First-principles data

Task: estimate the B3LYP result for AgCoF6 in P-1 (remark: the magnetic order is undecided).
Answer: largest atomic moment 2.99 μB and magnetisation 0.00 T

Q: What does r²SCAN give for Fe6Ga2Al in C2/m?
A: The largest atomic moment is 2.73 μB, the magnetisation is 1.58 T, the size of the spin polarisation at Fermi level is 10 % and the lead of parallel spins over the best other order is 75 meV per magnetic atom.

Q: What does r²SCAN give for Ce3Pd5Si in Imma (remark: the magnetic order is undecided)?
A: The largest atomic moment is 0.94 μB, the magnetisation is 0.06 T, the size of the spin polarisation at Fermi level is 13 % and the lead of parallel spins over the best other order is -2 meV per magnetic atom.

Q: What does r²SCAN give for SnVO4 in C2/m?
A: The largest atomic moment is 0.87 μB, the magnetisation is 0.17 T and the lead of parallel spins over the best other order is 10 meV per magnetic atom.

Q: What does r²SCAN give for Nb2Te in P4/nmm (remark: the magnetic order is undecided)?
A: The largest atomic moment is 0.06 μB, the magnetisation is 0.01 T, the size of the spin polarisation at Fermi level is 13 % and the lead of parallel spins over the best other order is 0.0 meV per magnetic atom.

Q: What does r²SCAN give for ZrTi3N in Cmcm (remark: the magnetic order is undecided)?
A: The largest atomic moment is 0.05 μB, the magnetisation is 0.01 T, the size of the spin polarisation at Fermi level is 6 % and the lead of parallel spins over the best other order is 0.0 meV per magnetic atom.

Q: What does r²SCAN+rVV10 give for Fe7Ga in I4/mmm?
A: The largest atomic moment is 2.69 μB, the magnetisation is 2.19 T, the size of the spin polarisation at Fermi level is 34 % and the lead of parallel spins over the best other order is 82 meV per magnetic atom.

Task: estimate the r²SCAN result for Y2MnFeO6 in P2_1/c (remark: the magnetic order is undecided).
Answer: largest atomic moment 3.76 μB, magnetisation 0.10 T and lead of parallel spins over the best other order -134 meV per magnetic atom

Q: What does r²SCAN give for InRuO4 in P2/c?
A: The largest atomic moment is 1.40 μB, the magnetisation is 0.00 T and the lead of parallel spins over the best other order is -82 meV per magnetic atom.

Task: estimate the r²SCAN result for BaPrBi in I4/mmm (remark: 4f moments left out; the magnetic order is undecided).
Answer: largest atomic moment 0.39 μB, magnetisation 0.07 T, size of the spin polarisation at Fermi level 44 % and lead of parallel spins over the best other order 1 meV per magnetic atom

Q: What does r²SCAN+U give for LaBiCrO6 in Cc?
A: The largest atomic moment is 1.64 μB, the magnetisation is 0.00 T and the lead of parallel spins over the best other order is -11 meV per magnetic atom.

Task: estimate the revTPSS result for CaNi3 in R-3m (remark: the magnetic order is undecided).
Answer: largest atomic moment 0.41 μB, magnetisation 0.19 T, size of the spin polarisation at Fermi level 44 % and lead of parallel spins over the best other order 1 meV per magnetic atom

Task: estimate the r²SCAN result for Cu2Mn3TiS8 in R-3m.
Answer: largest atomic moment 3.60 μB, magnetisation 0.52 T, size of the spin polarisation at Fermi level 99 % and lead of parallel spins over the best other order 26 meV per magnetic atom

Q: What does r²SCAN give for Zr2Mn3Ni in R-3m?
A: The largest atomic moment is 3.23 μB, the magnetisation is 0.90 T, the size of the spin polarisation at Fermi level is 14 % and the lead of parallel spins over the best other order is 37 meV per magnetic atom.

Q: What does r²SCAN give for MnCoGe in P6_3mc (remark: the magnetic order is undecided)?
A: The largest atomic moment is 3.54 μB, the magnetisation is 0.00 T, the size of the spin polarisation at Fermi level is 0.00 % and the lead of parallel spins over the best other order is -1 meV per magnetic atom.
When MnCoGe (hexagonal Ni2In-type, P63/mmc) is measured, the ordered moment is 2.4 μB (for Mn, NMR). When MnCoGe (orthorhombic TiNiSi-type, Pnma) is measured, the saturation moment per atom is 1.287 μB (literature measurement).

Task: estimate the r²SCAN+rVV10 result for HfSBr in R3m (remark: the magnetic order is undecided).
Answer: largest atomic moment 0.27 μB, magnetisation 0.13 T, size of the spin polarisation at Fermi level 75 % and lead of parallel spins over the best other order 0.0 meV per magnetic atom

Q: What does r²SCAN give for GdTeCl in Pmmn?
A: The largest atomic moment is 6.96 μB, the magnetisation is 0.00 T and the lead of parallel spins over the best other order is -5 meV per magnetic atom.

Task: estimate the r²SCAN+U result for AcFeO3 in Pm-3m.
Answer: largest atomic moment 3.90 μB, magnetisation 0.00 T and lead of parallel spins over the best other order -310 meV per magnetic atom

Task: estimate the r²SCAN result for Fe5Ni in Cmmm.
Answer: largest atomic moment 3.03 μB, magnetisation 2.45 T, size of the spin polarisation at Fermi level 49 % and lead of parallel spins over the best other order 147 meV per magnetic atom

Task: estimate the r²SCAN+U result for Gd3Cu4P4O2 in I4/mmm (remark: the magnetic order is undecided).
Answer: largest atomic moment 7.00 μB, magnetisation 0.00 T, size of the spin polarisation at Fermi level 0.00 % and lead of parallel spins over the best other order -4 meV per magnetic atom

Q: What does r²SCAN+U give for Cu2CoSiO5 in C2/m?
A: The largest atomic moment is 2.52 μB, the magnetisation is 0.00 T and the lead of parallel spins over the best other order is -19 meV per magnetic atom.

Task: estimate the r²SCAN result for Ti4CrGe3 in I4/mcm.
Answer: largest atomic moment 2.55 μB, magnetisation 0.00 T, size of the spin polarisation at Fermi level 0.00 % and lead of parallel spins over the best other order -250 meV per magnetic atom

Task: estimate the r²SCAN result for MnAuSe4 in P2/m (remark: the magnetic order is undecided).
Answer: largest atomic moment 3.96 μB, magnetisation 0.33 T, size of the spin polarisation at Fermi level 93 % and lead of parallel spins over the best other order 2 meV per magnetic atom

Q: What does r²SCAN give for CrFe14Si in Cmmm?
A: The largest atomic moment is 2.81 μB, the magnetisation is 2.05 T and the size of the spin polarisation at Fermi level is 38 %.